DFT results

At the PBEsol level, tetragonal Sn2SiGeO8 (#119) shows a static dielectric constant of 15.
At the PBEsol level, monoclinic Ba2ReH7 (#8) shows a lowest optical phonon at the zone centre (negative if imaginary) of 47.71 cm⁻¹, a mean electronic relative permittivity of 4.700 and a long-wavelength refractive index (mean over directions) of 2.168.
At the PBEsol level, orthorhombic TiMo2TaSi4 (#25) shows a volume of 15 Å³/atom.
At the r²SCAN level, monoclinic MnCrAlB2 (#12) shows a density of states within about 0.4 eV of the Fermi level of 0.324 states/eV per atom, a shear modulus (Hill average) of 192.3 GPa, a Young's modulus (Hill average) of 459.2 GPa, a highest zone-centre vibration of the computed cell of 920.2 cm⁻¹, an energy of mixing from Mn2AlB2 and Cr2AlB2 in the Cmmm structure of -13.43 meV/atom and a Poisson's ratio (Hill average) of 0.194.
According to r²SCAN, rhombohedral SbAsN6 (#146) (uniaxial strain ε = +1% along [11-20]) has a calculated smallest direct gap of 1.202 eV.
According to HISS, rhombohedral Ba2SrRuSe6 (#148) (remark: doubtful) has a volume of 30 Å³/atom.
According to PBEsol, tetragonal Ba2Lu2O5 (#123) (under 12 GPa) has a static dielectric constant of 36.
At the LDA level, Cu2SnSTeSe (P21) (remark: doubtful: it includes the strain energy of another functional's geometry) shows an energy of mixing from Cu2SnSSe2 and Cu2SnSTe2 in the Cmc21 structure of 3.643 meV/atom.
According to HSE06, orthorhombic MgZn2O3 (#44) has a calculated band gap of 3.2 eV. Measurements on MgZn2O3 (alloy, P63mc) find a band gap of 3.99 eV (film, optical transmission).
According to r²SCAN+D3(BJ), trigonal SrHfP2O8 (#164) (remark: without LO-TO splitting) has a highest zone-center phonon of 1222 cm-1.
At the PBEsol level, monoclinic Sc6SbAs2Se3 (#12) shows a volume of 20 Å³/atom.
According to PET-MAD-S 1.6 (machine-learned potential), tetragonal RuPt3Cu2Al6 (#107) (remark: doubtful: the cell and its end members may not have kept one structure) has an energy of mixing from Ru2CuAl3 and Pt2CuAl3 in the P4/mmm structure of -18.89 meV/atom.
According to PBEsol, trigonal HfWGaC (#164) has a resistivity at 300 K of 37 μΩ cm.
At the SCAN0 level, tetragonal Zn2GeTe4 (#121) shows a calculated band gap of 2.1 eV.
According to PBEsol, monoclinic CsAlS2 (#15) (uniaxial strain ε = +1.6% along [010]) (remark: without LO-TO splitting) has a highest zone-center phonon of 517 cm-1.
According to vdW-DF-cx, tetragonal NiAg2Si (#119) has a density of states within about 0.2 eV of the Fermi level of 0.507 states/eV per atom and a mean Fermi velocity of 6.240 10⁵ m/s.
At the r²SCAN+rVV10 level, hexagonal NbRuSi (#187) (+1% isotropic strain within the (10-10) plane) shows a volume of 15 Å³/atom.
According to HSE06, monoclinic Pt2Te2SeS (#6) has a calculated band gap of 0.0 eV.
At the optB88-vdW level, rhombohedral ZnSiN2 (#160) shows an electron effective mass of 0.23 m_e.
At the r²SCAN level, rhombohedral Ga5N2As2Sb (#160) (-1% isotropic strain within the (0001) plane) shows a calculated band gap of 0.0 eV.
At the MACE-MPA-0 (machine-learned potential) level, orthorhombic LiLa2O3H (#71) shows a lowest optical phonon at the zone centre (negative if imaginary) of 83.06 cm⁻¹.
According to r²SCAN, SnSi3 (R-3m) (-3% biaxial strain in the (0001) plane) has a calculated band gap of 0.0 eV.
At the r²SCAN level, hexagonal TiNbSnC (#187) shows a density of states within about 0.2 eV of the Fermi level of 0.576 states/eV per atom.
According to bond-order (force field), wurtzite ZnTe (+1.5% isotropic strain within the (10-10) plane) has a volume of 28 Å³/atom. In experiments on unstrained ZnTe (P63mc), the volume is 27.59 Å³/atom (diffraction).